DFT results

| compound | symmetry | case | method | average volume per atom [Å³ per atom] | observed |
|---|---|---|---|---|---|
| Cd2AsPTe6 | Cm, No. 8 | +0.75% uniaxial strain along [010] | rev-vdW-DF2 | 33 | - |
| zinc-blende GaAs | F-43m | - | PET-OMat-S (machine-learned potential) | 24 | volume = 22.59 Å³/atom (diffraction) |
| C40 vanadium disilicide | P6422, No. 181 | -0.8% uniaxial strain along [11-20] | GGA-PBE | 13 | unstrained VSi2 (P6422): volume = 12.82 Å³/atom (diffraction) |
| zirconium niobium nickel silicide ZrNbNi2Si4 | Pmmm, No. 47 | - | PET-OMat-S (machine-learned potential) | 14 | - |
| InGaSeTe | Fmmm, No. 69 | - | MACE-MPA-0 (machine-learned potential) | 30 | - |
| GeSi7 | R3m, No. 160 | -1.5% biaxial strain in the (0001) plane | GFN1-xTB (tight binding) | 22 | - |
| hexagonal lanthanum(III) oxide | - | +0.8% biaxial strain in the (0001) plane | GGA-PBEsol | 16 | unstrained La2O3 (Ia-3): volume = 18.62 Å³/atom (diffraction) |
| titanium tantalum niobium nitride TiTaNbN3 | Imm2, No. 44 | - | GGA-PBE | 10 | - |
| Al2PSb | R3m, No. 160 | - | PET-OMAD-S (machine-learned potential) | 24 | - |
| intermetallic CoAl7 | Cmmm, No. 65 | - | EAM (force field) | 16 | - |
| strontium lanthanum scandium oxide SrLaScO4 | I4mm, No. 107 | - | GGA-PBEsol | 14 | - |
| lanthanum titanium trioxide | P-3m1, No. 164 | at 10 GPa | GGA-PBE | 12 | LaTiO3 (Pm-3m) at ambient pressure: volume = 12.05 Å³/atom (diffraction) |
| InSb | C2/m | - | LDA | 26 | InSb (F-43m): volume = 34.12 Å³/atom (diffraction) |
| calcium cadmium oxide Ca5CdO6 | Cm, No. 8 | - | GGA-PBEsol | 16 | - |
| TaWCo6 | P4/mmm | +0.8% biaxial strain in the (001) plane | GGA-PBEsol | 11 | - |
| zircon (ZrSiO4) | - | +1.5% uniaxial strain along [001] | rigid-ion Morse (force field) | 11 | unstrained ZrSiO4 (I41/amd): volume = 10.99 Å³/atom (diffraction) |
| platinum | - | - | rSCAN | 15 | volume = 15.08 Å³/atom (diffraction) |
| InAl2BN4 | P3m1, No. 156 | - | r²SCAN | 11 | - |
| gamma′-Fe4C | Pm-3m | +3% biaxial strain in the (001) plane | GGA-PBE | 11 | - |
| Cu4ICl3 | P-43m, No. 215 | - | GFN1-xTB (tight binding) | 23 | - |
| Mg4As2S | P3m1, No. 156 | P3m1 order with 50% unlike pairs | GGA-PBEsol | 27 | - |
| intermetallic AgSn3 | P-6m2, No. 187 | - | LDA | 23 | - |
| Si3C2Sn | P3m1, No. 156 | -2.4% biaxial strain in the (0001) plane | r²SCAN | 15 | - |
| intermetallic FeCoAl2 | Fm-3m, No. 225 | - | GGA-PBE | 12 | - |